Zr₃Sn in No. 221 by r2SCAN meta-GGA => bulk modulus 105 GPa
ordered Hf₀.₅Zr₁.₅C in No. 166 by r²SCAN+rVV10 => bulk modulus 141 GPa
Cu₂TcCl₆ in No. 148 by r²SCAN+rVV10 => exfoliation energy (E_exf) 18.4 meV/Å², exfoliation energy E_exf (dispersion term omitted) 5.16 meV/Å²
B1 lead monotelluride by QSGW => minimum direct band gap (QSGW) 1.27 eV; vs measured: smallest direct gap = 0.32 eV (rocksalt, 300 K)
MgCdZn₂Se₄ in No. 121 by G0W0 with spin-orbit coupling => computed energy gap 2.7 eV
Sr23Ni24VO72 in P1 by r²SCAN+U (remark: the magnetic order is undecided) => largest site-resolved magnetic moment 0.91 μ_B, net magnetization 0.02 T
La2Ni3Ga5 in Ibam by r2SCAN meta-GGA => elastic shear modulus 48 GPa, modulus of elasticity 125 GPa
K₂Mn₃I₈ in No. 166 by r²SCAN+U+rVV10 => average volume per atom 39 A^3/atom
Ba₂ZnS₃ in No. 62 by r2SCAN meta-GGA => E_f -2.0 eV atom⁻¹
Ag₂Zn₂F₇ in No. 227 by r²SCAN, with the LDA for the positron => lifetime of delocalized positrons in the perfect lattice 162.2 ps
Rb₃Au₃I₈ in No. 15 by HSE06 hybrid DFT => computed direct band gap 1.29 eV, computed band gap in the presence of spin-orbit coupling 1.25 eV
α-thorium disilicide(105) surface by DFT (PBEsol) => electron work function 3.7 eV
TiFeNi₆ in No. 123 by r2SCAN meta-GGA => theoretical density 8.50 g/cm3, formation energy with respect to competing phases 36 meV per atom, E_coh 4.92 eV atom⁻¹, N(EF) 0.59 per eV per atom
Hf₅MnSb₂ in No. 140 by r2SCAN meta-GGA (remark: the magnetic order is undecided) => net spin moment 0.2 μB per atom
Ba₄Sb₂O(110) surface in No. 107 by r2SCAN meta-GGA => E_surf 0.5 J/m2
wurtzite cadmium(II) telluride by r²SCAN+rVV10 => computed energy gap 1.2 eV; vs measured: CdTe (P63mc): band gap = 1.47 eV (film, UV-Vis absorption)
CdZnSi2As4 in I-4, B on Si's site by a hydrogen-like model (on r²SCAN's band mass) (remark: a hydrogen-like estimate) => min(ET − EV, EC − ET) for the deepest defect level 0.03 eV, acceptor level position above Ev 0.03 eV
Y₄Ge₅Si₂ in No. 20 by r2SCAN meta-GGA => bulk modulus 82 GPa
Zn₂VN₃ in No. 36 by a search for surface states (r²SCAN) => computed energy depth to which empty surface states extend into the bandgap 0.00 eV, computed intrusion of filled surface bands into the bulk gap 0.05 eV, computed energy range of the band gap covered by surface states 0.05 eV
zinc blende indium monoantimonide in No. 216 by evGW0 => computed energy gap 0.6 eV; vs measured: band gap = 0.16 eV
KTa₂Te₄(201̄) surface in No. 12 by r2SCAN meta-GGA => electron work function 5.0 eV
HfCl4 in P2/c by GW (G0W0 from r²SCAN) => computed energy gap 6.7 eV
TeSe(101̄0) surface in No. 152 by r²SCAN+rVV10 => E_surf 0.2 J/m2
Fe₅In₃Si₂ in No. 63 by r2SCAN meta-GGA => E_f 0.0 eV atom⁻¹